First-principles data

Cs2HgCl4 in P21
functional: GLLB-SC
electron effective mass: 0.94 m_e

rhombohedral LiYTe2 in R3m, #160
functional: PBE
elastic constant C13: 12.41 GPa
elastic constant C33: 22.88 GPa
elastic constant C44: 2.12 GPa
Poisson's ratio (Hill average): 0.400
longitudinal speed of sound in a polycrystal: 2.442 km/s
transverse speed of sound in a polycrystal: 0.998 km/s

rhombohedral InAlO3 in R3m, #160
functional: LDA
remark: doubtful: it includes the strain energy of another functional's geometry
formation energy: -2.60 eV/atom

HfNiGe in F-43m, +1% biaxial strain in the (001) plane
functional: MACE-MPA-0+D3(BJ) (machine-learned potential)
volume: 16.5 Å³/atom

monoclinic Ta6CN5 in P2/m, #10
functional: PBEsol
formation energy: -1.03 eV/atom

SnMgO2, 2D slab, +3% uniaxial strain along a shortest lattice vector
functional: PBE
remark: doubtful
ionization potential: 3.66 eV

rhombohedral AuAl in R-3m, #166
functional: r²SCAN+D3(BJ)
formation energy: -0.28 eV/atom
experiment: AuAl (phase not stated): formation enthalpy -18.5 kcal/mol, or -0.401 eV/atom (298 K)

tetragonal Sc2GaN3 in I4/mmm, #139, -3.6% uniaxial strain along [001]
functional: PET-OMat-S (machine-learned potential)
volume: 10.9 Å³/atom

cubic AgIn2 in Fm-3m, #225
functional: AM05
formation energy: 0.01 eV/atom

SnSiGe2 in R3m, +2.4% uniaxial strain along [0001]
functional: PBEsol
volume: 25.2 Å³/atom

WMoSe3Te, sheet
functional: HSE06
theoretical band gap: 1.84 eV

triclinic copper tungstate in P-1, #2, +3% biaxial strain in the (010) plane
functional: CHGNet 0.3.0+D3(BJ) (machine-learned potential)
volume: 11.7 Å³/atom
experiment: unstrained CuWO4 (P-1): volume 11.10 Å³/atom (diffraction)

monoclinic HfZrTi2Si4 in Pm, #6, -1.5% uniaxial strain along [001]
functional: PBE
density of states within about 0.2 eV of the Fermi level: 0.290 states/eV per atom
energy relative to the unstrained cell: 1.890 meV/atom
uniaxial stress, positive in tension: -2.529 GPa

In3Ga5Se8, 2D slab
functional: LDA
remark: doubtful
hole mass (harmonic mean over directions): 4.015 m_e

body-centered cubic molybdenum
functional: revPBE
volume: 16.0 Å³/atom
experiment: volume 15.59 Å³/atom (diffraction)

rhombohedral MgZnSe2 in R-3m, #166
functional: LDA
remark: without LO-TO splitting
highest zone-center phonon: 282 cm-1

rhombohedral LiNbS3 in R3c, #161, +1.5% biaxial strain in the (0001) plane
functional: mBJ
theoretical band gap: 1.13 eV

delta-titanium nitride, +0.75% uniaxial strain along [110]
functional: r2SCAN
theoretical band gap: 0.00 eV
experiment: unstrained TiN (rock-salt (B1), Fm-3m): band gap 0 eV (a metal, no gap)

monoclinic scandium aluminate in C2/c, #15
functional: r2SCAN
shortest distance from Al to another atom: 1.869 Å

SnSi5C6 in Cm
functional: r2SCAN
theoretical band gap: 2.38 eV

wurtzite InP in P63mc
functional: r2SCAN
elastic Debye temperature: 301.7 K
experiment: InP (F-43m): Debye temperature 420 K

monoclinic InGaAl2N4 in Cm, #8, +1% biaxial strain in the (001) plane
functional: HSE06@PBE
theoretical smallest direct gap: 2.888 eV

trigonal SrGaAl2Si in P-3m1, #164
functional: WC
density of states within about 0.2 eV of the Fermi level: 0.309 states/eV per atom

rhombohedral NiCrO3 in R3, #146, on the lattice of FeCrO3
functional: PBE
magnetic moment: 0.01 μB/atom

rhombohedral GaSn in R-3m, #166
functional: SevenNet-0 (machine-learned potential)
remark: doubtful: it relaxed to a cell whose proportions differ from the given one's by over 8%
energy relative to the Imm2 structure: 12.72 meV/atom

rhombohedral SrAg4PSb in R3m, #160
functional: PBE
density of states within about 0.2 eV of the Fermi level: 0.149 states/eV per atom

InSe in R3m
functional: LDA
volume: 27.9 Å³/atom

trigonal Mg2CdZn3O6 in P3m1, #156, +1% biaxial strain in the (11-20) plane
functional: PBE
electron effective mass: 0.21 m_e

hexagonal-diamond Ge in P63/mmc
functional: PBEsol
shear modulus (Hill average): 46.15 GPa
Young's modulus (Hill average): 112.4 GPa
elastic constant C11: 137.9 GPa
elastic constant C12: 37.74 GPa
elastic constant C13: 25.47 GPa
elastic constant C33: 145.0 GPa
experiment: Ge (Fd-3m): shear modulus 53 GPa, Young's modulus 131.6 GPa (isotropic aggregate from single-crystal elastic constants)

monoclinic PdAg2Cu3Sn2 in Pm, #6
functional: r2SCAN
density of states within about 0.2 eV of the Fermi level: 0.289 states/eV per atom

tetragonal Hg2SSe in P-4m2, #115, -0.5% uniaxial strain along [001]
functional: Stillinger-Weber (force field)
remark: without LO-TO splitting
highest zone-center phonon: 339 cm-1

rhombohedral Mo3IrO8 in R-3, #148, -0.8% biaxial strain in the (0001) plane
functional: LDA
magnetic moment: 0.26 μB/atom